Q: What does rSCAN give for body-centered cubic Ni?
A: The mean atomic volume is 10.5 Å³ per atom.
In the lab, Ni (Fm-3m) shows a volume of 10.94 Å³/atom (293 K, diffraction).

Q: What does EAM (force field) give for D022 MoAl<sub>3</sub> (ε_[110] = +1.6%, uniaxial) (remark: doubtful: it relaxed to a cell whose proportions differ from the given one's by over 8%)?
A: The mean atomic volume is 17.1 Å³ per atom.
Experiment gives unstrained MoAl3 (Cm) a volume of 15.11 Å³/atom (diffraction).

Task: estimate the r²SCAN+D3(BJ) result for Ca2TiSiO6 [Fm-3m].
Answer: mean atomic volume 10.1 Å³ per atom
Measurements on Ca2TiSiO6 (Fm-3m) find a volume of 10.17 Å³/atom (diffraction).

Task: estimate the MACE-MPA-0 (machine-learned potential) result for byströmite (MgSb<sub>2</sub>O<sub>6</sub>).
Answer: mean atomic volume 11.5 Å³ per atom
In the lab, it shows a volume of 10.97 Å³/atom (diffraction).